First-principles data

Crystal	Symmetry	Case	Functional	Remark	Result	experiment
Cs2KBiCl6	Fm-3m	-	DFT-PBEsol	-	theoretical density 3.400 g/cm^3; mean nearest-neighbour (NN) spacing 2.967 Å; a-axis length 11.24 Å; mean distance between the bismuth site and the 6 closest atoms 2.684 Å	a = 11.089 Å (powder, joint X-ray and neutron Rietveld refinement)
W3MoS7Te	-	sheet, -1.2% biaxial strain in its plane	HSE06@PBE	-	calculated band-gap energy 2.3 eV	-
cubic CoCuRh₄O₈	F4̄3m, no. 216	uniaxial strain ε = -1.5% along [001]	DFT-PBEsol	-	theoretical density 7.317 g/cm^3; mean nearest-neighbour (NN) spacing 1.981 Å; smallest first-neighbour distance of cobalt 1.938 Å; distance from cobalt to the furthest atom in its first coordination sphere 1.938 Å; average strain perpendicular to the loading direction 0.610 %	-
HfTi3O8	Cmmm	-	PET-MAD-S 1.6+D3(BJ) (machine-learned potential)	-	cell volume per atom 11 Å³/atom	-
tetragonal Mn₃Co₃Pt₂	P4̄m2, no. 115	uniaxial strain ε = -0.5% along [001]	PET-OMat-S (machine-learned potential)	-	cell volume per atom 13 Å³/atom	-
orthorhombic TaNb₂C₃	Amm2, no. 38	-	RPBE	-	calculated band-gap energy 0.0 eV	-
Pb6PAs3	R-3m	+0.5% biaxial strain in the (0001) plane	DFT-PBEsol	doubtful: the k-mesh, or the interpolation on it, may be too coarse	Fermi-level density of states 0.152 states/eV per atom	-
InBaF3	Pm-3m	on the lattice of LiBaF3	rev-vdW-DF2	-	DOS near EF (about ±0.2 eV) 0.669 states/eV per atom	-